Relaxed structures from a DFT study of Fe on Ti's site in TiO2 (P42/mnm)

They can include metastable forms and reference structures, such as a clean host or a free molecule. Learned potentials proposed many of the starting structures, and made any amorphous part.

A periodic cell (FeO128Ti63, atomic moments summing to 3.9 μB), relaxed in r2SCAN:
192
Lattice="-9.1927 -9.1927 0 9.1927 -9.1927 0 0 -9.1927 11.8124" pbc="T T T"
O -1.401 -15.183 0
Ti 0.005 -13.782 0
O -3.201 -12.393 -0.001
O 1.398 -12.387 0
O -5.989 -10.595 -0.001
O -1.399 -10.592 0
O 3.195 -10.59 0
Ti -4.59 -9.19 -0.001
Ti 0 -9.193 0
Ti 4.591 -9.197 0
O -7.758 -7.758 0
O -3.194 -7.796 -0.001
O 1.399 -7.794 -0.001
O 5.99 -7.792 0
O -5.981 -5.982 0
O -1.397 -5.999 -0.001
O 3.201 -5.994 0
Ti -4.596 -4.597 0
Ti -0.005 -4.604 0
Ti 4.597 -4.598 0
O -3.211 -3.212 -0.001
O -1.434 -1.435 0
Fe 0.001 0 0
O -0.878 -17.508 1.404
O -8.314 -10.071 1.404
Ti -2.305 -16.081 1.466
Ti 2.294 -16.091 1.461
O -3.693 -14.692 1.475
O 0.904 -14.677 1.476
O -5.499 -12.887 1.474
O -0.901 -12.888 1.478
O 3.694 -12.887 1.48
Ti -6.887 -11.499 1.467
Ti -2.298 -11.491 1.478
Ti 2.299 -11.491 1.48
Ti 6.899 -11.487 1.459
O -3.694 -10.094 1.478
O 0.9 -10.092 1.479
O 5.485 -10.097 1.476
O -5.484 -8.29 1.476
O -0.9 -8.294 1.479
O 3.694 -8.292 1.478
Ti -2.299 -6.895 1.478
Ti 2.299 -6.895 1.478
O -3.694 -5.499 1.48
O 0.901 -5.499 1.478
O -0.904 -3.709 1.476
Ti 0.001 -18.387 2.929
O -3.18 -17.002 2.939
O 1.394 -16.991 2.947
O -1.384 -15.206 2.939
O -7.809 -12.373 2.937
O -6.012 -10.576 2.937
O 7.798 -10.588 2.947
O 3.203 -15.183 2.963
Ti -4.596 -13.789 2.96
Ti 0.004 -13.788 2.952
Ti 4.597 -13.789 2.955
O -3.2 -12.392 2.954
O 1.397 -12.388 2.957
O 5.99 -12.396 2.963
O -1.398 -10.591 2.955
O 3.195 -10.59 2.958
Ti -4.594 -9.189 2.952
Ti 0 -9.193 2.957
Ti 4.595 -9.197 2.952
O -3.195 -7.796 2.957
O 1.398 -7.795 2.955
O -1.397 -5.999 2.957
O 3.2 -5.994 2.954
Ti -0.004 -4.599 2.951
O 0.897 -19.282 4.408
O -0.896 -17.489 4.408
O 3.698 -17.485 4.429
Ti -2.292 -16.093 4.421
Ti 2.301 -16.085 4.42
O -3.693 -14.692 4.423
O 0.901 -14.688 4.429
O 5.499 -14.691 4.438
O -5.499 -12.886 4.424
O -0.903 -12.893 4.429
O 3.694 -12.887 4.437
O 8.292 -12.892 4.429
Ti -6.9 -11.486 4.421
Ti -2.297 -11.491 4.435
Ti 2.297 -11.49 4.435
Ti 6.891 -11.495 4.42
O -3.699 -10.096 4.429
O 0.899 -10.091 4.437
O 5.494 -10.094 4.429
O -0.899 -8.294 4.437
O 3.699 -8.291 4.429
Ti -2.297 -6.896 4.434
Ti 2.297 -6.896 4.435
O 0.903 -5.494 4.429
O -1.397 -19.783 5.902
Ti 0 -18.386 5.896
O -3.193 -16.991 5.898
O 1.397 -16.989 5.902
O -5.994 -15.186 5.906
O -1.395 -15.193 5.898
O 3.199 -15.187 5.906
Ti -4.596 -13.789 5.906
Ti 0 -13.789 5.906
Ti 4.596 -13.79 5.906
O -7.797 -12.386 5.897
O -3.199 -12.392 5.906
O 1.395 -12.386 5.914
O 5.994 -12.392 5.906
O -6 -10.588 5.897
O -1.397 -10.59 5.91
O 3.193 -10.588 5.914
Ti -4.596 -9.193 5.906
Ti 0 -9.192 5.916
Ti 4.596 -9.193 5.906
O -3.193 -7.798 5.914
O 1.397 -7.796 5.91
O -1.395 -6 5.915
Ti 0 -4.597 5.906
O -0.902 -22.085 7.383
Ti -2.297 -20.683 7.377
Ti 2.297 -20.683 7.378
O -3.699 -19.288 7.382
O 0.899 -19.285 7.374
O -5.495 -17.485 7.383
O -0.899 -17.487 7.374
O 3.699 -17.483 7.382
Ti -6.891 -16.084 7.391
Ti -2.297 -16.089 7.377
Ti 2.297 -16.088 7.377
Ti 6.901 -16.094 7.391
O -8.291 -14.687 7.383
O -3.694 -14.692 7.374
O 0.903 -14.686 7.383
O 5.5 -14.693 7.388
O -5.499 -12.888 7.374
O -0.9 -12.891 7.383
O 3.693 -12.887 7.388
Ti -2.3 -11.494 7.392
Ti 2.293 -11.486 7.391
O -3.698 -10.094 7.383
O 0.897 -10.089 7.404
O -0.897 -8.297 7.403
O -5.99 -15.183 8.849
O -3.203 -12.395 8.849
Ti 0.005 -22.979 8.86
O -3.2 -21.585 8.857
O 1.397 -21.58 8.855
O -1.398 -19.784 8.857
O 3.195 -19.783 8.854
Ti -4.595 -18.382 8.86
Ti 0 -18.386 8.855
Ti 4.595 -18.39 8.86
O -7.798 -16.991 8.865
O -3.195 -16.989 8.854
O 1.398 -16.988 8.857
O 6.012 -17.003 8.874
O -1.397 -15.191 8.854
O 3.2 -15.187 8.858
O 7.81 -15.206 8.875
Ti -4.596 -13.79 8.857
Ti -0.004 -13.791 8.86
Ti 4.597 -13.79 8.851
O 1.384 -12.373 8.873
O -1.394 -10.588 8.865
O 3.18 -10.576 8.873
Ti 0.001 -9.193 8.884
O 0.904 -23.87 10.336
O -0.901 -22.08 10.334
O 3.694 -22.08 10.331
Ti -2.298 -20.684 10.334
Ti 2.299 -20.684 10.333
O -3.694 -19.286 10.334
O 0.9 -19.285 10.333
O 5.484 -19.289 10.335
O -5.484 -17.482 10.335
O -0.9 -17.487 10.333
O 3.694 -17.485 10.333
Ti -2.299 -16.088 10.332
Ti 2.298 -16.087 10.334
Ti 6.888 -16.08 10.344
O -3.694 -14.692 10.331
O 0.901 -14.691 10.334
O 5.5 -14.692 10.337
O -0.904 -12.902 10.335
O 3.693 -12.887 10.336
Ti 2.307 -11.501 10.346
O 8.314 -17.507 10.408
Ti -6.899 -16.091 10.352
Ti -2.294 -11.488 10.351
O 0.878 -10.07 10.407
O 1.402 -12.396 11.811

A periodic cell (FeO128Ti63, charge +2), relaxed in r2SCAN with forces of up to 0.16 eV/Å left:
192
Lattice="-9.1927 -9.1927 0 9.1927 -9.1927 0 0 -9.1927 11.8124" pbc="T T T"
O -1.389 -15.18 0.003
Ti -4.585 -13.781 0
Ti 0.019 -13.781 0.004
O -3.191 -12.384 0.003
O 1.407 -12.386 0.001
O -5.985 -10.584 0.002
O -1.39 -10.585 0.003
O 3.204 -10.586 0.002
Ti -4.584 -9.178 0.001
Ti 0.006 -9.188 0.003
Ti 4.595 -9.195 0.002
Fe -9.041 -9.042 0.003
O -7.838 -7.841 0.001
O -3.192 -7.787 0.003
O 1.403 -7.789 0.002
O 6.004 -7.796 0.004
O -6 -6.001 0.003
O -1.391 -5.99 0.002
O 3.209 -5.986 0.003
Ti -4.551 -4.553 0.002
Ti -0.002 -4.596 0.003
O -3.17 -3.17 0.002
O 1.398 -3.189 0.001
O -1.355 -1.355 0.003
O -0.839 -17.494 1.386
O -8.309 -10.038 1.381
Ti -2.301 -16.077 1.465
O -3.685 -14.686 1.477
O 0.917 -14.693 1.469
O -5.493 -12.878 1.476
O -0.892 -12.887 1.481
O 3.709 -12.882 1.478
Ti -6.88 -11.492 1.463
Ti -2.29 -11.485 1.479
Ti 2.305 -11.486 1.479
Ti 6.958 -11.424 1.452
O -3.692 -10.084 1.481
O 0.907 -10.088 1.48
O 5.505 -10.088 1.479
O -5.505 -8.278 1.467
O -0.894 -8.288 1.481
O 3.705 -8.285 1.48
Ti -2.29 -6.889 1.482
Ti 2.306 -6.887 1.47
O -3.687 -5.484 1.478
O 0.909 -5.488 1.48
O -0.893 -3.689 1.479
Ti 2.39 -15.999 1.559
O -3.166 -17 2.941
O 1.408 -16.978 2.93
O -1.369 -15.211 2.937
O -7.807 -12.358 2.942
O -6.017 -10.563 2.937
O 7.825 -10.561 2.949
Ti 0.008 -9.188 2.95
Ti 0.002 -4.585 2.95
Ti 0.017 -18.368 2.97
O 3.214 -15.171 2.978
Ti -4.587 -13.777 2.959
Ti 0.013 -13.781 2.956
Ti 4.662 -13.725 2.954
O -3.193 -12.385 2.953
O 1.409 -12.391 2.956
O 6.015 -12.37 2.952
O -1.389 -10.586 2.957
O 3.204 -10.586 2.956
Ti -4.585 -9.184 2.958
Ti 4.604 -9.193 2.951
O -3.2 -7.783 2.955
O 1.406 -7.788 2.953
O -1.39 -5.99 2.957
O 3.207 -5.986 2.951
O 0.911 -19.27 4.417
O -0.886 -17.476 4.417
O 3.697 -17.478 4.433
Ti -2.293 -16.082 4.428
O -3.684 -14.686 4.425
O 0.909 -14.688 4.433
O 5.509 -14.676 4.434
O -5.491 -12.88 4.425
O -0.898 -12.893 4.424
O 3.709 -12.879 4.434
O 8.296 -12.879 4.433
Ti -6.89 -11.485 4.426
Ti -2.291 -11.488 4.426
Ti 2.306 -11.484 4.434
Ti 6.896 -11.49 4.439
O -3.699 -10.09 4.424
O 0.906 -10.087 4.436
O 5.507 -10.089 4.432
O -0.894 -8.289 4.435
O 3.709 -8.283 4.428
Ti -2.29 -6.886 4.437
Ti 2.308 -6.884 4.409
O 0.912 -5.485 4.428
Ti 2.284 -16.103 4.476
O 1.401 -21.573 5.903
O -1.39 -19.778 5.911
Ti -4.591 -18.377 5.904
Ti -0.003 -18.393 5.921
Ti 4.6 -18.377 5.913
O -3.187 -16.985 5.904
O 1.401 -16.984 5.917
O -5.986 -15.185 5.908
O -1.388 -15.186 5.904
O 3.203 -15.182 5.907
Ti -9.183 -13.786 5.903
Ti -4.592 -13.786 5.913
Ti 0.009 -13.785 5.913
Ti 4.599 -13.789 5.904
O -3.19 -12.383 5.911
O 1.401 -12.38 5.912
O 6.002 -12.382 5.906
O -5.99 -10.584 5.905
O -1.389 -10.584 5.904
O 3.203 -10.583 5.913
Ti -0.007 -9.197 5.897
O -3.187 -7.792 5.912
O 1.402 -7.792 5.899
O -1.388 -5.992 5.912
Ti -6.907 -16.102 7.341
O -0.897 -22.086 7.393
Ti -2.292 -20.679 7.395
Ti 2.309 -20.678 7.379
O -3.697 -19.284 7.392
O 0.906 -19.281 7.382
O -5.494 -17.479 7.384
O -0.894 -17.482 7.381
O 3.708 -17.475 7.388
Ti -2.291 -16.081 7.383
Ti 2.31 -16.076 7.41
Ti 6.903 -16.085 7.39
O -8.282 -14.689 7.383
O -3.684 -14.677 7.382
O 0.913 -14.677 7.388
O 5.508 -14.685 7.391
O -5.483 -12.88 7.382
O -0.896 -12.88 7.384
O 3.701 -12.879 7.391
Ti -2.295 -11.488 7.381
Ti 2.307 -11.488 7.388
O -3.684 -10.088 7.383
O 0.912 -10.078 7.4
O -0.884 -8.285 7.4
O -5.975 -15.174 8.838
Ti 0.024 -9.178 8.849
Ti 0.011 -22.973 8.86
O -3.192 -21.579 8.864
O 1.41 -21.586 8.862
O -1.39 -19.778 8.861
O 3.205 -19.779 8.859
Ti -4.585 -18.375 8.861
Ti 0.007 -18.38 8.868
Ti 4.607 -18.385 8.867
O -7.785 -16.978 8.887
O -3.197 -16.977 8.861
O 1.405 -16.98 8.863
O 6.026 -17 8.875
O -1.39 -15.183 8.86
O 3.208 -15.18 8.866
O 7.824 -15.212 8.88
Ti 0.001 -13.782 8.867
Ti 4.612 -13.782 8.859
Ti -4.528 -13.722 8.863
O -3.178 -12.37 8.862
O 1.386 -12.359 8.876
O -1.367 -10.563 8.867
O 3.178 -10.565 8.88
O 0.917 -23.892 10.35
O -0.891 -22.08 10.336
O 3.709 -22.075 10.339
Ti -2.288 -20.679 10.343
Ti 2.305 -20.678 10.335
O -3.691 -19.278 10.336
O 0.907 -19.28 10.337
O 5.505 -19.279 10.338
O -5.498 -17.47 10.348
O -0.894 -17.481 10.337
O 3.704 -17.478 10.337
Ti -2.292 -16.082 10.338
Ti 2.304 -16.08 10.348
Ti -6.8 -15.998 10.258
O -3.687 -14.677 10.339
O 0.91 -14.68 10.336
O 5.509 -14.686 10.341
O -0.894 -12.882 10.338
O 3.701 -12.88 10.34
O 8.348 -17.501 10.435
Ti 6.899 -16.08 10.353
Ti 2.309 -11.493 10.351
Ti -2.227 -11.421 10.369
O 0.894 -10.034 10.429

A periodic cell (FeO128Ti63, charge -1, atomic moments summing to 4.9 μB), relaxed in r2SCAN with forces of up to 0.11 eV/Å left:
192
Lattice="-9.1927 -9.1927 0 9.1927 -9.1927 0 0 -9.1927 11.8124" pbc="T T T"
O -1.398 -15.19 0
Ti -0.002 -13.79 0
O -3.197 -12.388 0
O 1.397 -12.392 0
O -5.998 -10.59 -0.001
O -1.398 -10.59 0
O 3.2 -10.59 0
Ti -4.599 -9.193 0
Ti 0 -9.193 0
Ti 4.599 -9.192 0
O -7.781 -7.78 0
O -3.2 -7.795 0
O 1.397 -7.795 0
O 5.997 -7.795 0.001
O -5.991 -5.991 0
O -1.398 -5.993 0
O 3.196 -5.997 0
Ti -4.597 -4.596 0
Ti 0.001 -4.595 0
Ti 4.596 -4.596 0
O -3.202 -3.202 0
O 1.398 -3.195 0
O -1.412 -1.412 0
Fe 0 0 0
O -0.917 -17.469 1.519
Ti -2.269 -16.116 1.476
Ti 2.284 -16.1 1.464
O -3.695 -14.69 1.476
O 0.897 -14.689 1.478
O -5.496 -12.889 1.477
O -0.901 -12.888 1.475
O 3.696 -12.888 1.477
Ti -6.918 -11.467 1.477
Ti -2.3 -11.491 1.478
Ti 2.299 -11.491 1.477
Ti 6.908 -11.48 1.462
O -8.275 -10.11 1.518
O -3.696 -10.093 1.475
O 0.9 -10.093 1.476
O 5.496 -10.091 1.478
O -5.496 -8.295 1.478
O -0.9 -8.292 1.476
O 3.696 -8.292 1.475
Ti -2.299 -6.894 1.477
Ti 2.3 -6.894 1.477
O -3.696 -5.497 1.476
O 0.9 -5.497 1.475
O -0.897 -3.697 1.478
Ti 0.002 -18.39 2.933
Ti -4.594 -13.792 2.933
O -3.209 -16.984 2.958
O 1.4 -16.985 2.956
O -1.401 -15.177 2.958
O 3.2 -15.186 2.953
Ti -0.004 -13.791 2.953
Ti 4.596 -13.789 2.956
O -7.791 -12.401 2.959
O -3.196 -12.389 2.954
O 1.397 -12.39 2.952
O 5.992 -12.393 2.953
O -5.984 -10.595 2.958
O -1.397 -10.59 2.953
O 3.198 -10.59 2.952
O 7.793 -10.593 2.956
Ti -4.599 -9.196 2.953
Ti 0 -9.192 2.958
Ti 4.599 -9.189 2.952
O -3.199 -7.795 2.952
O 1.397 -7.795 2.953
O -1.397 -5.995 2.952
O 3.197 -5.997 2.954
Ti 0.004 -4.595 2.953
O 0.903 -19.288 4.434
O -0.903 -17.483 4.433
O 3.697 -17.486 4.429
Ti -2.299 -16.086 4.424
Ti 2.302 -16.084 4.42
O -3.697 -14.688 4.431
O 0.898 -14.688 4.429
O 5.496 -14.689 4.431
O -5.495 -12.889 4.43
O -0.898 -12.886 4.431
O 3.696 -12.889 4.431
O 8.293 -12.89 4.429
Ti -6.891 -11.494 4.426
Ti -2.297 -11.489 4.433
Ti 2.298 -11.491 4.428
Ti 6.89 -11.495 4.42
O -3.694 -10.09 4.431
O 0.9 -10.092 4.431
O 5.495 -10.092 4.429
O -0.9 -8.292 4.43
O 3.693 -8.295 4.431
Ti -2.298 -6.894 4.428
Ti 2.297 -6.896 4.433
O 0.898 -5.499 4.431
O -1.4 -19.785 5.904
Ti -0.001 -18.385 5.89
O -3.2 -16.985 5.907
O 1.399 -16.986 5.904
O 5.992 -16.986 5.904
O -5.995 -15.187 5.906
O -1.4 -15.186 5.907
O 3.197 -15.188 5.907
O 7.793 -15.185 5.905
Ti -4.596 -13.789 5.895
Ti 0 -13.789 5.906
Ti 4.596 -13.789 5.917
O -7.793 -12.392 5.907
O -3.198 -12.39 5.906
O 1.399 -12.392 5.905
O 5.995 -12.391 5.907
O -5.993 -10.592 5.908
O -1.399 -10.592 5.908
O 3.199 -10.592 5.905
Ti -4.597 -9.193 5.906
Ti 0 -9.193 5.922
Ti 4.596 -9.193 5.906
O 1.399 -7.793 5.908
Ti 0 -4.596 5.906
O -0.898 -22.079 7.381
Ti -2.297 -20.681 7.379
Ti 2.298 -20.683 7.384
O -3.694 -19.283 7.381
O 0.9 -19.286 7.382
O -5.495 -17.486 7.383
O -0.9 -17.485 7.382
O 3.693 -17.487 7.381
Ti -6.89 -16.082 7.392
Ti -2.299 -16.087 7.384
Ti 2.296 -16.089 7.379
Ti 6.891 -16.084 7.386
O -8.294 -14.688 7.383
O -3.696 -14.689 7.381
O 0.898 -14.692 7.381
O 5.495 -14.689 7.382
O -5.497 -12.889 7.381
O -0.899 -12.89 7.383
O 3.696 -12.889 7.381
Ti -2.302 -11.494 7.392
Ti 2.299 -11.491 7.388
O -3.697 -10.091 7.383
O 0.902 -10.095 7.379
O -0.903 -8.29 7.379
Ti -0.004 -22.983 8.859
O -3.197 -21.581 8.858
O 1.397 -21.583 8.86
O -1.398 -19.783 8.859
O 3.198 -19.783 8.86
Ti -4.599 -18.388 8.86
Ti 0 -18.386 8.854
Ti 4.598 -18.382 8.86
O -7.793 -16.984 8.857
O -3.198 -16.988 8.861
O 1.397 -16.988 8.859
O 5.984 -16.983 8.854
O -5.993 -15.185 8.859
O -1.397 -15.187 8.861
O 3.196 -15.189 8.858
O 7.79 -15.177 8.854
Ti -4.597 -13.789 8.857
Ti 0.003 -13.787 8.859
Ti 4.594 -13.786 8.879
O -3.2 -12.392 8.859
O 1.401 -12.401 8.854
O -1.4 -10.592 8.856
O 3.208 -10.594 8.854
Ti -0.002 -9.188 8.88
O 0.897 -23.881 10.335
O -0.901 -22.08 10.337
O 3.695 -22.081 10.336
Ti -2.3 -20.684 10.335
Ti 2.299 -20.684 10.335
O -3.696 -19.285 10.337
O 0.9 -19.286 10.336
O 5.496 -19.282 10.335
O -5.496 -17.487 10.334
O -0.901 -17.485 10.336
O 3.696 -17.485 10.337
O 8.275 -17.468 10.294
Ti -2.299 -16.087 10.335
Ti 2.3 -16.086 10.335
Ti 6.918 -16.111 10.335
O -3.696 -14.69 10.336
O 0.9 -14.69 10.338
O 5.496 -14.689 10.335
O -0.897 -12.889 10.334
O 3.695 -12.888 10.336
Ti -2.284 -11.478 10.348
Ti 2.268 -11.462 10.336
O 0.917 -10.109 10.293
Ti -6.909 -16.098 10.35

A periodic cell (FeO128Ti63, charge +1, atomic moments summing to 2.9 μB), relaxed in r2SCAN with forces of up to 0.15 eV/Å left:
192
Lattice="-9.1927 -9.1927 0 9.1927 -9.1927 0 0 -9.1927 11.8124" pbc="T T T"
O -1.403 -15.183 0
Ti 0.007 -13.785 0
O -3.201 -12.395 0
O 1.399 -12.389 -0.001
O -5.989 -10.597 0
O -1.399 -10.592 0
O 3.197 -10.592 0
Ti -4.591 -9.189 0
Ti 0 -9.193 0
Ti 4.591 -9.197 0
O -7.841 -7.841 -0.001
O -3.197 -7.794 0
O 1.399 -7.794 -0.001
O 5.989 -7.79 0
O -6.016 -6.017 0
O -1.399 -5.997 0
O 3.201 -5.991 0
Ti -4.596 -4.597 0
Ti -0.007 -4.601 0
Ti 4.597 -4.597 0
O -3.177 -3.176 -0.001
O 1.403 -3.204 -0.001
O -1.351 -1.352 0.001
Fe 0 0 0
O -0.869 -17.517 1.381
O -8.323 -10.061 1.381
Ti -2.314 -16.073 1.464
Ti 2.287 -16.1 1.484
O -3.694 -14.692 1.476
O 0.903 -14.69 1.474
O -5.499 -12.887 1.476
O -0.899 -12.89 1.477
O 3.697 -12.891 1.472
Ti -6.88 -11.507 1.462
Ti -2.298 -11.492 1.476
Ti 2.297 -11.489 1.478
Ti 6.902 -11.481 1.484
O -3.697 -10.092 1.477
O 0.9 -10.092 1.478
O 5.498 -10.095 1.473
O -5.498 -8.292 1.473
O -0.9 -8.294 1.478
O 3.696 -8.294 1.477
Ti -2.297 -6.898 1.479
Ti 2.298 -6.894 1.475
O -3.697 -5.495 1.472
O 0.899 -5.497 1.478
O -0.903 -3.696 1.473
O -3.176 -17.003 2.935
O 1.388 -16.997 2.947
O -1.382 -15.211 2.935
O 3.192 -15.195 2.947
Ti 4.595 -13.79 2.949
O -7.811 -12.368 2.935
O 6 -12.385 2.946
O -6.017 -10.576 2.937
O 7.806 -10.581 2.945
Ti -0.006 -4.596 2.95
Ti -0.002 -18.388 2.951
Ti -4.597 -13.789 2.964
Ti 0.005 -13.79 2.95
O -3.2 -12.394 2.952
O 1.4 -12.391 2.955
O -1.398 -10.592 2.953
O 3.199 -10.593 2.955
Ti -4.597 -9.19 2.951
Ti 0 -9.193 2.952
Ti 4.596 -9.197 2.951
O -3.199 -7.793 2.955
O 1.398 -7.795 2.952
O -1.4 -5.995 2.955
O 3.2 -5.992 2.952
O 0.897 -19.281 4.404
O -0.896 -17.49 4.404
O 3.695 -17.484 4.43
Ti -2.296 -16.089 4.421
Ti 2.299 -16.087 4.433
O -3.694 -14.691 4.427
O 0.903 -14.69 4.43
O 5.496 -14.688 4.428
O -5.498 -12.887 4.427
O -0.903 -12.895 4.426
O 3.697 -12.89 4.428
O 8.289 -12.889 4.43
Ti -6.896 -11.489 4.421
Ti -2.297 -11.492 4.426
Ti 2.297 -11.49 4.432
Ti 6.891 -11.494 4.433
O -3.701 -10.096 4.426
O 0.898 -10.091 4.437
O 5.497 -10.095 4.43
O -0.898 -8.295 4.437
O 3.701 -8.29 4.426
Ti -2.297 -6.896 4.433
Ti 2.297 -6.895 4.425
O 0.903 -5.491 4.426
O -1.398 -19.784 5.905
Ti 0 -18.386 5.904
O -3.193 -16.989 5.899
O 1.397 -16.988 5.906
O -5.995 -15.188 5.908
O -1.396 -15.193 5.899
O 3.198 -15.188 5.905
Ti -4.595 -13.789 5.911
Ti 0 -13.789 5.906
Ti 4.595 -13.79 5.901
O -7.796 -12.386 5.899
O -3.198 -12.391 5.907
O 1.396 -12.386 5.913
O 5.995 -12.39 5.904
O -5.999 -10.59 5.9
O -1.397 -10.59 5.906
O 3.193 -10.59 5.913
Ti -4.596 -9.193 5.906
Ti 0 -9.193 5.908
Ti 4.596 -9.193 5.906
O -3.193 -7.797 5.912
O 1.398 -7.795 5.907
O -1.396 -6 5.913
Ti 0 -4.597 5.906
O -0.902 -22.087 7.386
Ti -2.297 -20.684 7.387
Ti 2.297 -20.683 7.379
O -3.701 -19.288 7.386
O 0.898 -19.284 7.375
O -5.497 -17.484 7.382
O -0.898 -17.488 7.375
O 3.702 -17.483 7.386
Ti -6.892 -16.085 7.378
Ti -2.297 -16.089 7.379
Ti 2.298 -16.087 7.386
Ti 6.897 -16.09 7.39
O -8.289 -14.69 7.382
O -3.697 -14.689 7.385
O 0.903 -14.684 7.386
O 5.499 -14.692 7.384
O -5.496 -12.891 7.384
O -0.903 -12.889 7.382
O 3.695 -12.888 7.385
Ti -2.299 -11.492 7.379
Ti 2.297 -11.49 7.391
O -3.695 -10.095 7.382
O 0.897 -10.089 7.408
O -0.897 -8.298 7.407
Ti 4.598 -13.791 8.847
Ti 0.006 -22.982 8.862
O -3.2 -21.586 8.859
O 1.4 -21.584 8.857
O -1.398 -19.784 8.86
O 3.199 -19.785 8.857
Ti -4.597 -18.381 8.861
Ti 0 -18.386 8.86
Ti 4.597 -18.389 8.861
O -7.806 -16.998 8.866
O -3.199 -16.986 8.857
O 1.398 -16.987 8.859
O 6.018 -17.003 8.875
O -5.999 -15.194 8.866
O -1.4 -15.188 8.857
O 3.201 -15.185 8.859
O 7.811 -15.211 8.877
Ti -4.595 -13.788 8.863
Ti -0.005 -13.79 8.862
O -3.192 -12.384 8.865
O 1.382 -12.368 8.877
O -1.388 -10.582 8.865
O 3.176 -10.576 8.877
Ti 0.004 -9.193 8.861
O 0.903 -23.883 10.339
O -0.899 -22.082 10.334
O 3.697 -22.084 10.34
Ti -2.298 -20.685 10.337
Ti 2.297 -20.681 10.333
O -3.696 -19.285 10.335
O 0.9 -19.285 10.334
O 5.498 -19.287 10.338
O -5.498 -17.484 10.338
O -0.9 -17.486 10.334
O 3.697 -17.486 10.335
Ti -6.902 -16.097 10.327
Ti -2.297 -16.09 10.334
Ti 2.298 -16.086 10.336
Ti 6.881 -16.072 10.35
O -3.697 -14.688 10.34
O 0.899 -14.689 10.335
O 5.499 -14.692 10.336
O -0.903 -12.889 10.338
O 3.694 -12.887 10.336
Ti -2.287 -11.479 10.328
Ti 2.315 -11.508 10.348
O 8.323 -17.517 10.432
O 0.869 -10.061 10.431
